First-principles data

At the B3LYP level, beta-germanium nitride (P63/m, no. 176) shows a calculated E_gap of 4.05 eV.

At the DFT-PBEsol level, FeCoPtNi (Pmmm, no. 47) (+1.8% shear strain between [001] and [010]) shows a calculated E_gap of 0.00 eV.

At the DFT-r2SCAN level, InGa2Al3N6 (P31m, no. 157) shows a calculated E_gap of 2.62 eV.

According to DFT-PBEsol, Ga3AlAsSb3 (P3m1) (-1% biaxial strain in the (10-10) plane) has a calculated E_gap of 0.00 eV.

At the DFT-PBE level, AgSn2 (P6/mmm, no. 191) (at 2 GPa) shows a calculated E_gap of 0.00 eV.

According to DFT-HSE06, α-CsSnI3 (Pm-3m) (+1.6% uniaxial strain along [001], other dimensions held) has a calculated E_gap of 0.80 eV.

According to revPBE, ordered W0.25Mo0.75N (P-3m1, no. 164) (-1.5% uniaxial strain along [0001]) has a calculated E_gap of 0.00 eV.

According to GW (G₀W₀@PBE), In2AlAs3 (P3m1, no. 156) (-3% uniaxial strain along [1-100], other dimensions held) has a calculated E_gap of 0.83 eV.

According to WC, Hg2STe (P3m1) (on the lattice of Cd2STe) has a calculated E_gap of 0.00 eV.

At the HSE06@PBE level, ordered Sn0.5Si0.5O2 (R-3m, no. 166) (at 8 GPa) shows a calculated E_gap of 5.31 eV.

At the HSE06@PBE level, AlB2N3 (Cmc21) (at 8 GPa) shows a calculated E_gap of 5.79 eV.

As measured, Ba0.5Sr0.5TiO3 (alloy, Pm-3m) has an optical gap of 3.05 eV (film, spin-coated at 5500 rpm on Si, annealed at 850 C, Tauc plot from reflectance). At the DFT-PBE level, BaSrTi2O6 (Fm-3m) shows a calculated E_gap of 1.86 eV.

According to PBE0, InSc2N3 (I4/mmm, no. 139) (on the lattice of YSc2N3) has a calculated E_gap of 2.42 eV.

According to optB88-vdW, ZrNb3C4 (R-3m) (+2% biaxial strain in the (0001) plane) has a calculated E_gap of 0.00 eV.

In the lab, HgGa2S4 (I-4) shows a band gap of 2.84 eV. According to HSE06@PBE, defect chalcopyrite mercury thiogallate (I-4, no. 82) has a calculated E_gap of 2.43 eV.

At the rSCAN level, ScBN2 (R3m, no. 160) shows a calculated E_gap of 2.92 eV.

At the DFT-r2SCAN level, an atomically thin sheet of MgSnS2 (+2% uniaxial strain along a shortest lattice vector) shows a calculated E_gap of 1.85 eV.

At the vdW-DF-C09 level, AlB3N4 (Pmm2, no. 25) (at 4.5 GPa) shows a calculated E_gap of 2.11 eV.

According to DFT-PBE, B3PSb2 (P3m1, no. 156) (+2% biaxial strain in the (0001) plane) has a calculated E_gap of 0.58 eV.

In the lab, SiO2 (phase not stated) shows a band gap of 9.0 eV (300 K). At the HSE06@PBE level, silica (P212121, no. 19) shows a calculated E_gap of 7.41 eV.

According to LAK, In2GaAlN4 (I-4) has a calculated E_gap of 1.70 eV.

According to DFT-PBEsol, Ga4PAsSb2 (Cm, no. 8) has a calculated E_gap of 0.16 eV.

According to DFT-r2SCAN, In3GaAl2N6 (Cm, no. 8) (-2% uniaxial strain along [100]) has a calculated E_gap of 1.10 eV.

At the DFT-PBE level, scandium monotelluride (F-43m, no. 216) shows a calculated E_gap of 0.00 eV.

According to HSE03, ThTi2O6 (C2/m) (+3% uniaxial strain along [001]) has a calculated E_gap of 4.40 eV.

Measurements on SiC (α, P63mc) at ambient pressure find a band gap of 3.02 eV (indirect). At the DFT-r2SCAN level, 14H-silicon carbide (at 7.5 GPa) shows a calculated E_gap of 2.18 eV.

At the DFT (LDA) level, GeSi5 (C2/m, no. 12) (-1.5% uniaxial strain along [010]) (remark: doubtful: the gap is so narrow that the bands may be crossed or inverted) shows a calculated E_gap of 0.11 eV.

At the HSE06@PBE level, CsGaS2-mC16 (-1.2% biaxial strain in the (001) plane) shows a calculated E_gap of 4.07 eV.

At the DFT-HSE06 level, HfSnO4 (Cmmm, no. 65) shows a calculated E_gap of 3.84 eV.

According to DFT (LDA), MoVSn2Se8 (P2/m, no. 10) (at 4 GPa) has a calculated E_gap of 0.00 eV.

At the HSE06@PBE level, InLiH2F2 (R3m, no. 160) (at 6 GPa) shows a calculated E_gap of 3.22 eV.

At the LDA (VWN) level, Hf4ZrCN4 (R3m, no. 160) (+2.4% uniaxial strain along [1-100]) shows a calculated E_gap of 0.00 eV.